Computed values

Ag2HgBr2I2 (P1) by HSE06 -> computed bandgap 2.36 eV
orthorhombic InS (Pnnm) by PBEsol -> volume 23.0 Å^3/atom; vs experiment: volume 23.29 Å³/atom (diffraction)